Computed values

Task: estimate the DFT (r2SCAN) result for ZnMgSe2 in Pmn21.
Answer: ε∞ (r2SCAN) 5.20

Q: What does DFT (r2SCAN) give for InTe (indium monotelluride) in R3m?
A: The ε∞ (r2SCAN) is 9.16.

Q: What does DFT (r2SCAN) give for Mg3Hg2Se5 in C2?
A: The ε∞ (r2SCAN) is 5.94.

Task: estimate the DFT (r2SCAN) result for InZn3CuS5 in C2221.
Answer: ε∞ (r2SCAN) 6.28

Task: estimate the DFT (r2SCAN) result for As4S5 (tetraarsenic pentasulfide) in P21.
Answer: ε∞ (r2SCAN) 5.90

Q: What does DFT (r2SCAN) give for ZrOTe in P4/nmm?
A: The ε∞ (r2SCAN) is 9.94.

Task: estimate the DFT (r2SCAN) result for AlTaO4 in Pbcn.
Answer: ε∞ (r2SCAN) 4.49

Q: What does DFT (r2SCAN) give for ZrY2O5 in Cmcm?
A: The ε∞ (r2SCAN) is 3.64.

Q: What does DFT (r2SCAN) give for BaGe4O9 (barium tetragermanate) in P321?
A: The ε∞ (r2SCAN) is 3.22.

Task: estimate the DFT (r2SCAN) result for Sr2CaUO6 in P21/c.
Answer: ε∞ (r2SCAN) 3.79

Task: estimate the DFT (r2SCAN) result for MgZrB2O6 in R-3.
Answer: ε∞ (r2SCAN) 3.39

Task: estimate the DFT (r2SCAN) result for Na3TeF in Pm-3m.
Answer: ε∞ (r2SCAN) 3.70

Q: What does DFT (r2SCAN) give for Al2CuAsSe2 in I-4m2?
A: The ε∞ (r2SCAN) is 7.35.

Task: estimate the DFT (r2SCAN) result for Bi3AsTe6 in R3m.
Answer: ε∞ (r2SCAN) 24.26

Q: What does DFT (r2SCAN) give for AlGaN2 in Pna21?
A: The ε∞ (r2SCAN) is 4.75.
Experimentally, Al0.5Ga0.5N (alloy, P63mc) has an electronic permittivity of 4.4 (film, in the basal plane, infrared ellipsometry).

Q: What does DFT (r2SCAN) give for ScGaO3 in Pnma?
A: The ε∞ (r2SCAN) is 4.50.

Q: What does DFT (r2SCAN) give for CaHfAs2O8 in C2/m?
A: The ε∞ (r2SCAN) is 3.18.

Q: What does DFT (r2SCAN) give for Au2O3 (gold(III) oxide) in Fdd2?
A: The ε∞ (r2SCAN) is 7.95.

Q: What does DFT (r2SCAN) give for Ca2MgSi2O7 in P-421m?
A: The ε∞ (r2SCAN) is 2.75.

Task: estimate the DFT (r2SCAN) result for CuAlBr4 (copper(I) tetrabromoaluminate) in P-42c.
Answer: ε∞ (r2SCAN) 3.50

Q: What does DFT (r2SCAN) give for GaInP2S8 in P222?
A: The ε∞ (r2SCAN) is 4.05.

Q: What does DFT (r2SCAN) give for YSbO4 in P-1?
A: The ε∞ (r2SCAN) is 4.02.

Task: estimate the DFT (r2SCAN) result for Lu2Ba2O5 in Ima2.
Answer: ε∞ (r2SCAN) 3.79

Task: estimate the DFT (r2SCAN) result for Pt2AgSe3 in P-3m1.
Answer: ε∞ (r2SCAN) 26.54